Simulation summary

When orthorhombic ScHf$_2$N$_2$ in Immm, No. 71 is calculated with MACE-MPA-0 (machine-learned potential), the volume is 14 Å³/atom.
When VZn2Ga in P4/mmm is calculated with vdW-DF2, the density of states within about 0.2 eV of the Fermi level is 0.382 states/eV per atom, the mean Fermi velocity is 3.941 10⁵ m/s, the shear modulus (Hill average) is 55.01 GPa, the Young's modulus (Hill average) is 137.2 GPa, the elastic constant C11 is 161.2 GPa and the elastic constant C12 is 60.61 GPa.
When orthorhombic Ta$_2$Co$_2$Ir$_3$Rh in Fmmm, No. 69 is calculated with PBEsol (remark: without LO-TO splitting), the highest zone-center phonon is 253 cm-1.
When Ca3SeC3 in P-6m2 is calculated with PBEsol, the lowest optical phonon at the zone centre (negative if imaginary) is 77.42 cm⁻¹, the mean electronic relative permittivity is 5.883 and the long-wavelength refractive index (mean over directions) is 2.425.
We ran SCAN on cubic WMnFeAl in F$\bar{4}$3m, No. 216 and found that its density of states within about 0.2 eV of the Fermi level is 0.107 states/eV per atom.
When trigonal Hf$_2$Nb$_2$CN$_3$ in P$\bar{3}$m1, No. 164 is calculated with r2SCAN, the resistivity at 300 K is 51 μΩ cm.
We ran r2SCAN on cubic LiZrPtGa in F$\bar{4}$3m, No. 216 and found that its lattice constant a is 6.308 Å, its density is 9.607 g/cm³, its mean distance to the nearest neighbour is 2.731 Å, its shortest distance from Zr to its first shell of neighbours is 2.731 Å and its longest distance from Zr to its first shell of neighbours is 2.731 Å.
When tetragonal LaSc$_2$Si$_3$ in P4/mmm, No. 123 (fixed LaSc$_2$Al$_3$ cell) is calculated with rMS-RPBEl, the density of states within about 0.2 eV of the Fermi level is 0.858 states/eV per atom.
When trigonal CdTiTeO$_6$ in P312, No. 149 is calculated with PBEsol, the static dielectric constant is 18.
When rhombohedral GaAl$_2$B$_2$N$_5$ in R3m, No. 160 (-0.75% equibiaxial strain in (0001)) is calculated with PBEsol, the energy relative to the unstrained cell is 1.750 meV/atom and the mean in-plane stress, positive in tension is -4.075 GPa.
When Ti3TaIn2 in P4/mmm (at 7.5 GPa) is calculated with LAK, the density of states within about 0.2 eV of the Fermi level is 0.560 states/eV per atom.
We ran PBEsol on tetragonal HgHfPd in P4/nmm, No. 129 (fixed MgHfPd cell) (remark: without LO-TO splitting) and found that its highest zone-center phonon is 179 cm-1.
When orthorhombic In$_2$Ga$_2$AlP$_5$ in Imm2, No. 44 is calculated with PET-OMAD-S (machine-learned potential), the lowest optical phonon at the zone centre (negative if imaginary) is 56.95 cm⁻¹.
When tetragonal LiCa$_2$PSe in P4/mmm, No. 123 (-1.5% equibiaxial strain in (001)) is calculated with r2SCAN, the energy relative to the unstrained cell is 5.046 meV/atom and the mean in-plane stress, positive in tension is -2.125 GPa.
When unstrained CdSnP2 (I-42d) is measured, the band gap is 1.17 eV. When tetragonal cadmium tin phosphide (CdSnP$_2$) in I$\bar{4}$2d, No. 122 (fixed CdGeP$_2$ cell) is calculated with HSE06, the computed band gap is 1.7 eV.
We ran r2SCAN+SOC on tetragonal LaPtSi$_3$ in I4mm, No. 107 and found that its volume is 18 Å³/atom.
When tetragonal Sr$_4$Ir$_4$CdInSi$_2$ in I4mm, No. 107 is calculated with optB88-vdW (remark: doubtful: it includes the strain energy of another functional's geometry), the energy of mixing from Sr2Ir2InSi and Sr2Ir2CdSi in the P4mm structure is 0.276 meV/atom.
We ran rMGGAC on Ni2AuIn3 in Cmmm and found that its density of states within about 0.2 eV of the Fermi level is 0.441 states/eV per atom.
When Ag2ZnSiSTe3 in Cm is calculated with r2SCAN, the mean distance from the Zn site to its 4 nearest neighbours is 2.619 Å.
When monoclinic Mg$_4$SSe$_2$Te in C2/m, No. 12 is calculated with PBEsol, the formation energy is -1.2 eV/atom.
When hexagonal Hf$_4$GaPC$_2$ in P$\bar{6}$m2, No. 187 is calculated with HSE06, the computed band gap is 0.0 eV.
We ran HSE06 on monoclinic sodium aurate (NaAuO$_2$) in C2/m, No. 12 and found that its computed smallest direct gap is 3.428 eV.
When NbWRu6Si4 in I4/mmm (-1% uniaxial strain along [001]) is calculated with PBEsol, the mean transverse strain is 0.307 %.
We ran BLYP on LiBaBi in P63/mmc and found that its electron effective mass is 0.35 m_e.
We ran HSE06 on tetragonal TiVGe in P4/nmm, No. 129 (remark: doubtful: it includes the strain energy of another functional's geometry) and found that its formation energy is -0.7 eV/atom.
When rhombohedral Ga$_2$Al$_2$P$_3$Sb in R3m, No. 160 is calculated with LDA, the volume is 22 Å³/atom.
When orthorhombic Mg$_3$ZnO$_4$ in Cmmm, No. 65 (-1% equibiaxial strain in (001)) is calculated with GW (G0W0@HSE06), the computed band gap is 6.6 eV.
When tetragonal HfZrBi in I4/mmm, No. 139 is calculated with LDA, the density of states within about 0.2 eV of the Fermi level is 0.808 states/eV per atom.
We ran PET-OMat-S (machine-learned potential) on tetragonal Cu$_3$WAs$_2$ in P$\bar{4}$m2, No. 115 (remark: without LO-TO splitting) and found that its highest zone-center phonon is 244 cm-1.
When monoclinic In$_3$AlNP$_3$ in Cm, No. 8 (shear strain of +3.6% between the [001] and [010] directions) is calculated with PBEsol, the lowest optical phonon at the zone centre (negative if imaginary) is 53.26 cm⁻¹.
We ran HSE06 on Ga2SiS in I-42d and found that its computed band gap is 2.1 eV.
We ran MS-PBEl on rhombohedral TaWMoP$_3$ in R3, No. 146 and found that its computed band gap is 0.0 eV.